DFT results

According to LDA, Mg3Zn2Te5 [I-4m2] has a mean electronic relative permittivity of 6.940, a long-wavelength refractive index (mean over directions) of 2.634 and a birefringence (extraordinary less ordinary index) of -0.045.
At the HLE16 level, Mg5CdHfO8 [Immm] shows a mean electronic relative permittivity of 3.103 and a long-wavelength refractive index (mean over directions) of 1.762.
According to BLYP, BaZrN2 [P4/nmm] (at 8 GPa) (remark: doubtful) has a mean electronic relative permittivity of 7.425 and a long-wavelength refractive index (mean over directions) of 2.725.
At the r2SCAN+D3(BJ) level, MgCdZnSe2S [P1] shows a mean electronic relative permittivity of 5.323 and a long-wavelength refractive index (mean over directions) of 2.307.
According to r2SCAN+D3(BJ), PtBr3I [C2/m] (remark: doubtful) has a mean electronic relative permittivity of 10.29 and a long-wavelength refractive index (mean over directions) of 3.208.
At the r2SCAN level, Na2Au2Ba2TeSe3 [P1] shows a mean electronic relative permittivity of 5.241 and a long-wavelength refractive index (mean over directions) of 2.289.
According to r2SCAN+D3(BJ)-ATM, ScInGaAl3P6 [P3] has a mean electronic relative permittivity of 8.289, a long-wavelength refractive index (mean over directions) of 2.879 and a birefringence (extraordinary less ordinary index) of 0.035.
At the PBEsol level, Pb3ZnS3Te [Pm] (remark: doubtful) shows a mean electronic relative permittivity of 9.343 and a long-wavelength refractive index (mean over directions) of 3.057.
According to r2SCAN, BeMg3Te4 [Cm] has a mean electronic relative permittivity of 5.437 and a long-wavelength refractive index (mean over directions) of 2.332.
According to r2SCAN, YZn3InO6 [R3m] (on the lattice of ScZn3InO6) (remark: doubtful) has a mean electronic relative permittivity of 4.346 and a long-wavelength refractive index (mean over directions) of 2.085.
At the r2SCAN level, c-boron nitride shows a mean electronic relative permittivity of 4.454, a long-wavelength refractive index (mean over directions) of 2.111 and a birefringence (extraordinary less ordinary index) of 0.000. As measured, it has an electronic permittivity of 4.5 (cubic, 300 K) and a refractive index of 2.1 (zinc blende, 300 K, infrared). As measured, BN (hexagonal layered (hBN), P63/mmc) has a size of the birefringence of 0.9 (single crystal, at 250 nm, optically negative, imaging spectroscopic ellipsometry).
At the r2SCAN level, Sr2HfSe4 [Pbam] (on the lattice of Sr2HfS4) (remark: doubtful) shows a mean electronic relative permittivity of 6.777 and a long-wavelength refractive index (mean over directions) of 2.603.